r²SCAN+rVV10 gives SnBr2 (P4_2/mnm, #136) a density of 4.298 g/cm³, a mean distance to the nearest neighbour of 2.949 Å, a lattice constant a of 7.014 Å, a lattice constant c of 4.374 Å and a shortest distance from Sn to another atom of 2.949 Å. As measured, SnBr2 (Pnma) has a density of 4.92 g/cm³.
B3LYP gives CsPbI3 (Cmcm, #63) a calculated band gap of 3.52 eV.
DD-RSH-CAM predicts that 2H-GaP has a calculated band gap of 2.19 eV. Experimentally, GaP (P63mc) has a band gap of 2.19 eV (nanostructure, film, 10 K, photoluminescence excitation).
TM gives Sr3Ag2Zn2P4 (P-3m1, #164) ((10-10) biaxial strain, ε∥ = +2.4%, ε⊥ = 0) a density of states within about 0.4 eV of the Fermi level of 0.090 states/eV per atom.
MACE-MPA-0 (machine-learned potential) gives FeNi8Au2 (C2/m, #12) (remark: without LO-TO splitting) a top optical phonon of 236 cm-1.
DFT (r2SCAN) gives Fe5CoNi (Cm, #8) a volume of 11.5 Å³/atom.
rSCAN gives CdHgSTe (P3m1, #156) a calculated band gap of 0.00 eV.
PET-OMat-S (machine-learned potential) gives Sc5PtAg4 (P4/mmm, #123) a lowest optical phonon at the zone centre (negative if imaginary) of 43.23 cm⁻¹.
DFT (PBEsol) predicts that Nb3W2 (I4/mmm, #139) has a lowest optical phonon at the zone centre (negative if imaginary) of 86.73 cm⁻¹.
hybrid DFT (HSE06) predicts that ferroelectric LiTaO3 has a calculated band gap of 5.26 eV. In the lab, LiTaO3 (R3c) shows an optical gap of 4.7 eV (near-stoichiometric ferroelectric LiTaO3, UV-visible-NIR absorption).
rVV10 predicts that Hf2ZrSiC4 (P3m1) (P3m1 order with 10% unlike pairs) (remark: doubtful: it includes the strain energy of another functional's geometry) has an energy of formation of -0.23 eV/atom.
DFT (PBEsol) gives V7Cr6 (R-3m, #166) (under biaxial strain of +4.5% in the (0001) plane) (remark: doubtful: the average over energy may be far from the value at the Fermi level itself, and can even change the other way) a density of states within about 0.4 eV of the Fermi level of 1.068 states/eV per atom.
DFT (r2SCAN) predicts that VSi (Fm-3m) has a volume of 14.4 Å³/atom.
hybrid DFT (HSE06) predicts that Li2Ba2SbBi (P-6m2, #187) (shear strain of +1.5% between the [0001] and [11-20] directions) has a mean distance to the nearest neighbour of 3.114 Å, a shortest distance from Ba to its first shell of neighbours of 3.627 Å and a longest distance from Ba to its first shell of neighbours of 3.707 Å.
mBEEF gives C14H24N2NiO15P4 (C2/c) (at 1 GPa) a largest spin moment on one atom of 1.679 μB.
EAM (force field) predicts that CoPt5Cu4 (P4/mmm, #123) has a shear modulus (Hill average) of 55.06 GPa, a Young's modulus (Hill average) of 151.4 GPa, an elastic constant C11 of 293.2 GPa, an elastic constant C12 of 139.1 GPa, an elastic constant C13 of 181.8 GPa and an elastic constant C33 of 223.7 GPa.
DFT (r2SCAN) gives Ta3Nb4 (R3m, #160) a volume of 18.0 Å³/atom.
DFT (PBEsol) gives MgNa2SnSe4 (I-4) an energy of formation of -0.86 eV/atom.
DFT (r2SCAN) gives Cd3ZnS3Se (R3m, #160) (remark: doubtful: it includes the strain energy of another functional's geometry) an energy of formation of -0.65 eV/atom.
MACE-MPA-0 (machine-learned potential) gives BaTiPb2O6 (P4mm, #99) a lowest optical phonon at the zone centre (negative if imaginary) of -73.75 cm⁻¹.
HSE06+D3 predicts that SbGaS3 (R3m, #160) has a density of 4.437 g/cm³, a mean distance to the nearest neighbour of 2.525 Å, a lattice constant a of 3.693 Å, a lattice constant c of 27.35 Å and a mean distance from the Sb site to its 6 nearest neighbours of 2.711 Å.
DFT (r2SCAN) predicts that CoPtCu5 (R3m, #160) (under biaxial strain of -1.2% in the (0001) plane) has a volume of 12.0 Å³/atom.
DFT (r2SCAN) predicts that NaYSSe (R3m, #160) (shear strain of +1.5% between the [0001] and [1-100] directions) has a median energy of the optical transitions of 6.248 eV, an energy relative to the unstrained cell of 0.430 meV/atom and a shear stress of 0.399 GPa.
DFT (r2SCAN) predicts that Ba2GeSe4 (P2_1/m, #11) has a volume of 31.6 Å³/atom. As measured, it has a volume of 30.72 Å³/atom (diffraction).
DFT (PBEsol) gives Cr3Fe3Ge2 (R32, #155) a volume of 11.4 Å³/atom.
HSE12s gives BaSr2Mg3O6 (C2) (+1.5% shear strain between [100] and [010]) a calculated smallest direct gap of 5.053 eV and a hole mass (harmonic mean over directions) of 2.812 m_e.
r²SCAN+D3(BJ) predicts that HfTiSe2Te2 (P3m1, #156) (remark: doubtful: the average over energy may be far from the value at the Fermi level itself, and can even change the other way) has a density of states within about 0.4 eV of the Fermi level of 0.347 states/eV per atom.
DFT (PBEsol) gives Sr2Rh4NiP3 (P-4m2, #115) (under biaxial strain of +1% in the (100) plane) a density of states within about 0.2 eV of the Fermi level of 0.748 states/eV per atom, a spin polarisation near the Fermi level of -0.12 %, a largest spin moment on one atom of 0.272 μB, an energy relative to the unstrained cell of 1.898 meV/atom and a mean in-plane stress, positive in tension of 1.850 GPa.
DFT (PBEsol) gives Ta2CrMo (P4/mmm) a lowest optical phonon at the zone centre (negative if imaginary) of 138.7 cm⁻¹.
DFT (PBEsol) predicts that CuGaSi2O6 (R3, #146) has a volume of 8.9 Å³/atom.
DFT (PBEsol) predicts that ScFe5 (P6/mmm) has an energy of formation of -0.08 eV/atom.
PBEsol+DMFT predicts that TaVSi (P-62m, #189) has a largest lasting moment of a d shell in the paramagnet of 0.550 μB, a largest instantaneous moment of a d shell of 1.915 μB and a mass enhancement of the quasiparticles of 1.401.